Computed values

Ga7N5P2 in R3m, No. 160 by r2SCAN meta-GGA => formation energy -0.40 eV per atom
SmNiSi in I41md, No. 109 by r2SCAN meta-GGA => formation energy -0.64 eV per atom
Rb2ScSbSe4 in P2/m by HSE06 hybrid DFT => formation energy -1.25 eV per atom
ZrMo2Se8 in P-3m1 by r2SCAN+rVV10 (remark: doubtful: it includes the strain energy of another functional's geometry) => formation energy -0.37 eV per atom
gallium selenide in P63/mmc, No. 194 by r2SCAN-L => formation energy -0.32 eV per atom; vs measured: GaSe (P-6m2): formation enthalpy = -159 kJ/mol (298 K)
CsKCuBrCl6 in P42/mmc, No. 131 by HSE06 hybrid DFT => formation energy -1.02 eV per atom
CrPd2Zn6 in C2/m, No. 12 by vdW-DF-C09 (remark: doubtful: it includes the strain energy of another functional's geometry) => formation energy -0.18 eV per atom
Cr2N in P42/mnm by HSE06 hybrid DFT (remark: doubtful: it includes the strain energy of another functional's geometry) => formation energy 0.49 eV per atom; vs measured: Cr2N (hexagonal close-packed, N superlattice, P-31m): formation enthalpy = -31 kcal/mol (298 K)
MoCo2Cu in I4/mmm, No. 139 by GGA-PBEsol => formation energy 0.04 eV per atom
InAu2SnBi in C2/m, No. 12 by HSE06 hybrid DFT => formation energy -0.09 eV per atom
Ti5Au in C2/m, No. 12 by HSE06 hybrid DFT (remark: doubtful: it includes the strain energy of another functional's geometry) => formation energy -0.08 eV per atom
BeHgGeSe4 in I-4, No. 82 by r2SCAN meta-GGA => formation energy -0.46 eV per atom